Computed values

compound, symmetry, theory, volume [Å³/atom], experimental value
BaBi4O9, P2/c, r²SCAN, 15.9, -
CaTi2O4, Cmcm, PBEsol, 10.5, volume 10.87 Å³/atom (diffraction)
MnFe14Co, R3m, r²SCAN, 11.8, -
melilite-type Ba2MgGe2O7, -, r2SCAN+rVV10, 16.1, -
Bi8CdGe7Se20, P3m1, r2SCAN+rVV10, 25.9, -
Ti8O13, R-3, r2SCANh, 11.4, -
silver(I) selenide, P212121, r2SCAN+rVV10, 19.6, "volume 19.86 Å³/atom (290 K, diffraction)"
Sr2CoSi2O7, P-421m, r²SCAN, 13.8, -